First-principles data

Within r2SCAN+D3(BJ), C7H7NO2S4 in P21/c is found to have a calculated direct band gap of 1.548 eV.
ZnO (zinc oxide) in I4/m was studied in BLYP, where its average volume per atom equals 15.0 Å³ per atom. As measured, ZnO (P63mc) has a volume of 11.80 Å³/atom (diffraction).
Within r²SCAN, ZnHg$_2$Te$_3$ in Immm (on the lattice of Cd2ZnTe3) is found to have an average distance from each atom to its closest neighbor of 2.932 angstrom and an average distance from the Hg site to its 6 nearest neighbors of 3.027 angstrom.
Within LDA, GaYSiGe in P4/mmm (remark: doubtful: it includes the strain energy of another functional's geometry) is found to have a ΔE$_f$ of -0.46 eV per atom.
Within PBEsol, UZn2P2O10 in C2/m is found to have a Debye temperature derived from elastic moduli of 382.3 K.
Zn3Lu4Ga in P4/mmm (on the lattice of Mg3Lu4Ga) was studied in r²SCAN, where its average distance from each atom to its closest neighbor equals 3.159 angstrom and its d$_{avg}$ (Zn site to first-shell neighbours) equals 3.322 angstrom.
Within HSE06, FeMnCsO$_6$ in P-31m (on the lattice of CsMnOsO6) is found to have a largest atomic spin magnetic moment of 2.828 μB.
Within MACE-MPA-0 (machine-learned potential), Sc4TaCd5 in P4/mmm (remark: without LO-TO splitting) is found to have a highest Γ-point phonon frequency of 175 cm-1.
AgCuGa$_2$O$_4$ in P-6m2 was studied in WC, where its electron effective mass equals 0.42 m_0.
Pb$_3$AlPd$_2$ in Fmm2 (on the lattice of Pd2InPb3) was studied in optB88-vdW, where its N(E) within ~0.2 eV of E$_F$ equals 0.413 states/eV per atom.
Within rMS-RPBEl, VFeSc$_2$O$_6$ in R3 is found to have a magnetization M of 0.63 Bohr magnetons per atom.
Li2InAlSSe3 in P1 was studied in PBE0, where its photon energy at which the absorption coefficient reaches 10 μm⁻¹ equals 4.538 eV, its R(589 nm) equals 14.16 %, its index of refraction n for 589 nm light equals 2.207, its k (589 nm) equals 0.000, its index of refraction n for 193 nm light equals 2.615 and its k (193 nm) equals 0.987.
Within PET-OMAD-S (machine-learned potential), Al$_5$Rh$_4$Nb in P4/mmm is found to have an elastic tensor component C$_{44}$ of 113.9 GPa, a ν$_{VRH}$ of 0.277, a polycrystalline longitudinal elastic wave velocity v$_l$ of 6.254 km s⁻¹, a S-wave velocity of the polycrystalline material of 3.471 km s⁻¹ and a Debye temperature derived from elastic moduli of 480.4 K.
Within HISS, Ta2Ni3PdAu2 in C222 is found to have a N(E) within ~0.4 eV of E$_F$ of 0.548 states/eV per atom.
Within BLYP, Rh$_2$TaMg in Fm-3m is found to have an average volume per atom of 16.2 Å³ per atom.
CdAlZr$_4$C$_2$ in P-6m2 was studied in r2SCAN-L, where its calculated electronic band gap equals 0.00 eV.
Pb$_3$CdSSe$_3$ in Imm2 (Imm2 order with 50% unlike pairs) was studied in HSE06 (remark: doubtful: it includes the strain energy of another functional's geometry), where its energy relative to the ordered Amm2 structure equals -0.562 meV/atom.
V$_2$Sc in P6/mmm (+3% biaxial strain in the (0001) plane) was studied in r²SCAN, where its unit-cell edge length a equals 4.657 angstrom, its cell parameter along the c axis equals 2.720 angstrom, its ρ equals 4.773 g/cc, its average distance from each atom to its closest neighbor equals 2.699 angstrom, its minimum distance from V to its nearest neighbors equals 2.689 angstrom and its distance from vanadium to the furthest atom in its first coordination sphere equals 3.013 angstrom.
Within r²SCAN, GaCdSbS in R3m is found to have an orientationally averaged effective hole mass (harmonic average) of 0.125 m_0.
MgSr$_3$O in Pm-3m was studied in PET-OMat-S (machine-learned potential) (remark: without LO-TO splitting), where its highest Γ-point phonon frequency equals 190 cm-1.
Within EAM (force field), Pd$_7$Pt in Cmmm (-1.5% uniaxial strain along [001]) is found to have an average volume per atom of 14.6 Å³ per atom.
Sn$_4$NbTa in I422 (+4.5% biaxial strain in the (110) plane) was studied in r²SCAN, where its average volume per atom equals 23.8 Å³ per atom.
Within r²SCAN, InIrSr$_2$O$_6$ in C2/m is found to have an average volume per atom of 13.2 Å³ per atom.
HgSnPbSe$_3$ in Imm2 was studied in SevenNet-0 (machine-learned potential) (remark: without LO-TO splitting), where its highest Γ-point phonon frequency equals 132 cm-1.
ZnCd$_4$S$_4$Se in R3m was studied in r²SCAN, where its ΔE$_f$ equals -0.81 eV per atom.
Within PET-MAD-S 1.6 (machine-learned potential), GaIn$_6$P$_2$Sb$_5$ in R3m is found to have an average volume per atom of 31.4 Å³ per atom.
Zr$_2$Te in P6$_3$/mmc was studied in r²SCAN, where its bulk modulus B equals 96 GPa.
C23H11F5Te2S2 in P-1 was studied in r2SCAN+D3(BJ), where its lowest optical phonon frequency at Γ (imaginary shown as negative) equals 29.39 cm-1.
Within PBEsol, Ga$_2$ZnAg$_2$S$_5$ in Cm (-1% biaxial strain in the (001) plane) is found to have an electron effective mass of 0.14 m_0.
Yb$_4$Sb$_2$O in I4/mmm (on the lattice of Eu4Sb2O) was studied in PBEsol (remark: 4f levels left out), where its calculated direct band gap equals 0.942 eV.
HfGeO4 in I-4m2 was studied in r²SCAN, where its orientationally averaged effective hole mass (harmonic average) equals 3.525 m_0, its Voigt–Reuss–Hill shear modulus equals 64.56 GPa, its Young's modulus (Voigt–Reuss–Hill average) equals 174.4 GPa, its elastic tensor component C$_{11}$ equals 336.4 GPa and its elastic tensor component C$_{12}$ equals 110.6 GPa.
Y$_2$O$_3$ (yttria) in Pbca was studied in HSE06, where its calculated direct band gap equals 6.129 eV. Experimentally, Y2O3 (Ia-3) has a band gap of 5.5 eV.